Calculated properties

DFT-r2SCAN predicts that Ba$_{2}$SnGeO$_{6}$ (space group P2$_{1}$/c, #14) has a density of 5.80 g/cm³ and a cohesive energy of 5.27 eV/atom.
r2SCAN+rVV10 gives Fe$_{3}$TaSe$_{5}$ (space group P2$_{1}$/m, #11) a density of 6.44 g/cm³, an energy above competing phases of 24 meV/atom, a cohesive energy of 4.61 eV/atom and a states at Fermi level of 0.19 per eV per atom.
DFT-r2SCAN gives Y4MnCoSi4 (space group P21/m) a formation energy of -0.77 eV per atom.
DFT-r2SCAN predicts that Mg$_{3}$Co$_{4}$Ge$_{3}$ (space group P4/mmm, #123) has a net magnetic moment of 0.00 μB per atom.
r2SCAN+rVV10 predicts that Sr$_{3}$Y$_{2}$Sb$_{4}$ (space group Pmc2$_{1}$, #26) has a density of 5.03 g/cm³, an energy above competing phases of 40 meV/atom, a cohesive energy of 4.14 eV/atom and a states at Fermi level of 0.06 per eV per atom.
DFT-r2SCAN predicts that Ti5W3In2 (space group Cmmm) has a net magnetic moment of 0.00 μB per atom.
DFT-HSE06 gives Hg$_{2}$XeF$_{6}$ (space group Cmce, #64) a theoretical band gap of 2.42 eV.
DFT-r2SCAN gives HfAl3Si (space group Immm) a volume of 16.8 Å³ per atom.
r2SCAN+rVV10 predicts that La$_{2}$LuB$_{3}$N$_{6}$ (space group P$\bar{1}$, #2) has a bulk modulus of 132 GPa.
DFT-r2SCAN gives Mn3CoRu4 (space group P63/mmc) a density of 9.87 g/cm³, an energy above competing phases of 145 meV/atom, a cohesive energy of 4.92 eV/atom and a states at Fermi level of 0.95 per eV per atom.
DFT-r2SCAN gives NiAl3O6 (space group P1) a bulk modulus of 244 GPa.
r2SCAN+rVV10 predicts that a (001)-oriented surface of LaSbS (space group P4/nmm, #129) has a surface energy of 0.80 J/m².
DFT-r2SCAN predicts that PtSc$_{2}$O$_{4}$ (space group Immm, #71) (NSP calculation) has a volume of 12.6 Å³ per atom.
DFT-PBEsol gives a (010)-oriented surface of MoMn$_{2}$C (space group Cmcm, #63) (NSP calculation) a surface energy of 2.87 J/m².
DFT-r2SCAN predicts that L12 Fe$_{3}$Pt (space group Pm$\bar{3}$m, #221) has a volume of 13.1 Å³ per atom. Measurements on it find a volume of 12.97 Å³/atom (diffraction).
r2SCAN+rVV10 gives Be4SnS4 (space group Pm) (no spin) a formation energy of -0.95 eV per atom.